DFT results

hybrid DFT (HSE06) run on SrRu2O6 (P-31m) finished: computed E_g (direct) = 2.48 eV, computed band gap in the presence of spin-orbit coupling = 2.32 eV; vs measured: band gap = 0.4 eV (single crystal, 10 K, Ru L3 RIXS)